{"compound": "GaAlNP", "space_group": "Pmn21", "method": "MACE-MPA-0 (machine-learned potential)", "bulk modulus K [GPa]": 87}
{"compound": "Pt2CuLi", "space_group": "Fm-3m", "method": "BEEF-vdW", "bulk modulus K [GPa]": 134}
{"compound": "γ-copper(I) iodide", "system": "at 1 GPa", "method": "DFT-LDA", "bulk modulus K [GPa]": 61, "observed": "CuI (F-43m): bulk modulus = 36.6 GPa (powder, high-pressure neutron diffraction)"}
{"compound": "Pt2Rh2V3Ti", "space_group": "Fmmm", "method": "MACE-MPA-0 (machine-learned potential)", "bulk modulus K [GPa]": 210}
{"compound": "GeC2O4", "space_group": "C2/c", "method": "DFT-LDA", "bulk modulus K [GPa]": 17}
{"compound": "Sn2YAl", "space_group": "I4/mmm", "method": "PET-OMat-S (machine-learned potential)", "bulk modulus K [GPa]": 57}
{"compound": "ordered CdS0.2Se0.8", "space_group": "R3m", "method": "Stillinger-Weber (force field)", "bulk modulus K [GPa]": 55}
{"compound": "ordered AlAs0.25Sb0.75", "space_group": "Amm2", "method": "DFT (PBEsol)", "bulk modulus K [GPa]": 57}
{"compound": "RhTi5", "space_group": "P4/mmm", "method": "DFT (PBEsol)", "bulk modulus K [GPa]": 137}
{"compound": "Rh2FeTi3", "space_group": "P4/mmm", "method": "DFT (PBEsol)", "bulk modulus K [GPa]": 209}
{"compound": "ordered AsSeI0.75Br0.25", "space_group": "Cm", "method": "HSE06+D3(BJ)", "bulk modulus K [GPa]": 24}
{"compound": "YSm2Zn", "space_group": "P4mm", "method": "PET-OMat-S (machine-learned potential)", "bulk modulus K [GPa]": 40}
{"compound": "Hf4CN2", "space_group": "I-4m2", "method": "PET-MAD-S 1.6 (machine-learned potential)", "bulk modulus K [GPa]": 192}
{"compound": "B2Al5As4Sb3", "space_group": "R3m", "method": "DFT (PBEsol)", "bulk modulus K [GPa]": 69}
{"compound": "ZrV3Ru4", "space_group": "Im-3m", "method": "SevenNet-0 (machine-learned potential)", "bulk modulus K [GPa]": 208}
{"compound": "MgBa2S2I2", "space_group": "I4/mmm", "method": "SevenNet-0 (machine-learned potential)", "bulk modulus K [GPa]": 28}